DFT results

crystal  symmetry  system  experiment  method  remark  result
CoGaGe  F-43m  -  -  HISS  -  minimum optical phonon frequency ω_min at the Γ point (imaginary modes negative) 189.1 1/cm
barium aluminum oxide  I41/a  -  BaAl2O4 (P6322): volume 14.82 Å³/atom (diffraction)  PBEsol  -  volume per atom 13.0 Å3/atom
CrVO4-type InPO4  Cmcm  -  volume 11.75 Å³/atom (diffraction)  optB86b-vdW  doubtful: it relaxed to a cell whose proportions differ from the given one's by over 8%  volume per atom 11.6 Å3/atom
LaLi4Ag2  I4/mmm  same cell size and shape as LaPd4Ag2  -  HSE06  -  D(E) averaged from about 0.2 eV below to about 0.2 eV above E_F 0.481 states/eV per atom
Ir2AuZn4  Cmmm  -  -  PBEsol  -  E_form -0.20 eV/atom
Hf2ZrTiO8  Cmm2  -1.2% biaxial strain in the (001) plane  -  r2SCAN+rVV10  -  volume per atom 11.8 Å3/atom
ZnPd2Cu  Fm-3m  -  -  HSE03  -  volume per atom 13.8 Å3/atom
Hf2AlC  R3m  -  -  HSE06  -  volume per atom 16.6 Å3/atom